Calculated properties

1. ordered GaP0.25As0.5Sb0.25 (I-4): TASK theoretical smallest direct gap 1.353 eV
2. Al2InB2N5 (Imm2), -1.5% uniaxial strain along [001]: HSE06 theoretical smallest direct gap 3.559 eV, total energy per atom referenced to zero strain 2.294 meV/atom, uniaxial normal stress (compression negative) -5.293 GPa
3. NbBiBa2O6 (C2/m), +1.6% uniaxial strain along [001], other dimensions held: GW (G0W0@r²SCAN) theoretical smallest direct gap 3.003 eV [expt.: NbBiBa2O6 (double perovskite, R-3): smallest direct gap 3.24 eV (film, UV-vis transmission and reflection)]
4. BaP3 (C2/m): HSE06 theoretical smallest direct gap 1.359 eV